First-principles data

Calculations on CoZnO2 (P3m1, #156) with PET-OMat-S (machine-learned potential) (remark: not the ground state; without LO-TO splitting) yield a highest-frequency Γ mode without LO–TO splitting of 515 cm-1.

Calculations on Fe3In (Pm-3m, #221) with PBEsol (remark: without LO-TO splitting) yield a highest-frequency Γ mode without LO–TO splitting of 273 cm-1.

When unstrained CdO (rocksalt, Fm-3m) is measured, the highest zone-centre phonon is 262 cm⁻¹ (infrared measurements). With PET-OMat-S (machine-learned potential), we obtain for monteponite (CdO) (+1.6% axial strain along [110] at fixed cross-section) (remark: without LO-TO splitting) a highest-frequency Γ mode without LO–TO splitting of 232 cm-1.

With GFN1-xTB (tight binding), we obtain for Ga4Al3P7 (R3m, #160) (remark: without LO-TO splitting) a highest-frequency Γ mode without LO–TO splitting of 404 cm-1.